{"compound": "(010) Ga3Al2N2P3 surface", "space_group": "Cm", "system": "t_film = 5.3 Å", "method": "hybrid DFT (HSE06)", "⟨d_NN⟩ [angstrom]": 2.015, "slab thickness d between the centres of the outermost atoms [angstrom]": 4.274, "minimum distance between any two atoms [angstrom]": 1.805}
{"compound": "Cu2HfSe3", "space_group": "P21/m", "system": "free-standing 2D crystal, N = 2 layers", "method": "rVV10", "CBM effective mass [m_e]": 0.28}
{"compound": "infinite-layer SrCuO2", "space_group": "P4/mmm", "system": "In substituting for Cu, 1 in 8", "method": "r2SCAN+rVV10", "remark": "doubtful: the cells may be in different spin or electronic states, so their differences needn't come from the stated change", "DOS within ~0.4 eV of E_F [states/eV per atom]": 0.155}
{"compound": "(010) TiTaO4 surface", "space_group": "P2/c", "system": "t_film = 11.3 Å", "method": "hybrid DFT (HSE06)", "ionization potential [eV]": 5.38}
{"compound": "(110) FeSi-type PdAl surface", "system": "t_film = 10.3 Å", "method": "DFT (PBEsol)", "surface formation energy [J/m^2]": 1.94}
{"compound": "(10-10) MgZn2O3 surface", "space_group": "P-3m1", "system": "t_film = 10.4 Å", "measured": "MgZn2O3 (alloy, P63mc): band gap 3.99 eV (film, optical transmission)", "method": "TM", "remark": "doubtful: the gap is so narrow that the bands may be crossed or inverted", "calculated minimum vertical band gap [eV]": 0.089}
{"compound": "Mg5Zn2In", "space_group": "Fmmm", "system": "tin atom occupying an indium lattice site (Sn_{In}), sublattice concentration 1/4", "method": "hybrid DFT (HSE06)", "DOS within ~0.4 eV of E_F [states/eV per atom]": 0.343}
{"compound": "GeSi3", "space_group": "P-4m2", "system": "In substituting for Ge (site 1 of 2), 1 in 12", "method": "PET-OMat-S (machine-learned potential)", "substitution energy [eV]": 1.20}
{"compound": "Be6Hg2MgZn3Te12", "space_group": "Cm", "method": "hybrid DFT (HSE06)", "crystal density [g/cc]": 5.677, "⟨d_NN⟩ [angstrom]": 2.530, "lattice parameter a [angstrom]": 42.81, "lattice constant b [angstrom]": 4.207, "c [angstrom]": 7.275, "cell angle beta (conventional cell) [°]": 99.78}
{"compound": "Zr2CuAl5", "space_group": "Pbam", "system": "Hf substituting for Zr, 1 in 8", "method": "r2SCAN+SOC", "DOS within ~0.4 eV of E_F [states/eV per atom]": 0.251}
{"compound": "(001) BiAlO3 surface", "space_group": "Pcca", "system": "t_film = 14.7 Å", "method": "hybrid DFT (HSE06)", "⟨d_NN⟩ [angstrom]": 1.841, "slab thickness d between the centres of the outermost atoms [angstrom]": 12.89, "minimum distance between any two atoms [angstrom]": 1.706}
{"compound": "(100) RbLi2F3 surface", "space_group": "Immm", "system": "t_film = 7.7 Å", "method": "hybrid DFT (HSE06)", "calculated E_gap [eV]": 7.51}
{"compound": "MgNb2Ir2", "space_group": "P4/mbm", "system": "tantalum atom occupying a niobium lattice site (Ta_{Nb}), sublattice concentration 1/12", "method": "DFT (r2SCAN)", "lattice parameter a [angstrom]": 7.651, "c [angstrom]": 2.956, "average distance from the impurity site to the 12 nearest atoms [angstrom]": 2.910, "relative change in volume per atom [%]": -0.005}
{"compound": "MgNi5", "system": "(010)-oriented slab, ~11 Å thick", "method": "hybrid DFT (HSE06)", "remark": "doubtful", "electron work function [eV]": 3.96}
{"compound": "(100) NaCaClBr2 surface", "space_group": "Cmcm", "system": "t_film = 4.1 Å", "method": "DFT (r2SCAN)", "E_vac − E_CBM [eV]": 2.42}
{"compound": "BaO3", "space_group": "Aea2", "method": "DFT (PBEsol)", "static k value": 10.2}
{"compound": "(100) PdCo2Ge2 surface", "space_group": "P4/mbm", "system": "t_film = 10.2 Å", "method": "DFT (r2SCAN)", "remark": "doubtful", "surface formation energy [J/m^2]": 1.50}
{"compound": "PdCd", "space_group": "P4/mmm", "system": "(110) surface, 4.2 Å film", "method": "DFT (PBEsol)", "electron work function [eV]": 4.33}
{"compound": "Sr4Ni4Sb3AsN2", "space_group": "P1", "method": "DFT (PBEsol)", "calculated E_gap [eV]": 0.00}
{"compound": "Hf3InN", "space_group": "Cmcm", "system": "lead atom occupying an indium lattice site (Pb_{In}), sublattice concentration 1/6", "method": "DFT (r2SCAN)", "substitution energy [eV]": 0.47}
{"compound": "pentatantalum trisilicide", "space_group": "Fmmm", "system": "manganese atom occupying a silicon lattice site (Mn_{Si}) (10-fold site), sublattice concentration 1/12", "method": "GAM", "remark": "doubtful: it includes the strain energy of another functional's geometry", "substitution energy [eV]": 2.93}
{"compound": "Ta2Nb3VC3", "space_group": "P3m1", "system": "Ti substituting for V, 1 in 4", "method": "hybrid DFT (HSE06)", "substitution energy [eV]": -0.54}
{"compound": "TiNb2Al9", "space_group": "Fmmm", "system": "neutral interstitial oxygen (O_{i}), cell size N_atoms = 36", "method": "hybrid DFT (HSE06)", "DOS within ~0.4 eV of E_F [states/eV per atom]": 0.232}
{"compound": "YNi3Cu2", "space_group": "P6/mmm", "system": "gold atom occupying a copper lattice site (Au_{Cu}), sublattice concentration 1/12", "method": "PET-OMat-S (machine-learned potential)", "substitution energy [eV]": -0.11}